Simulation summary

barium cuprate(10-10) surface in P3121, 16.3 Å slab / OFR2 (remark: doubtful: it includes the strain energy of another functional's geometry) / specific surface energy: 0.72 J m⁻²
ordered Mg0.5Zn0.5O in Pmc21 / HSE06@PBE / calculated largest Eg near the Fermi energy: 3.893 eV / calculated energy gap between occupied and unoccupied states: 3.893 eV; vs expt.: Mg0.5Zn0.5O (alloy, P63mc): band gap = 4.5 eV (film)
Ca2LaAg2Ge2(11-20) surface in R-3m, 6.8 Å slab / HSE06 hybrid DFT (remark: doubtful: it includes the strain energy of another functional's geometry) / specific surface energy: 0.88 J m⁻²
V2Rh3(110) surface in Immm, 4.3 Å slab / HSE06 hybrid DFT (remark: doubtful: it includes the strain energy of another functional's geometry) / specific surface energy: 2.14 J m⁻²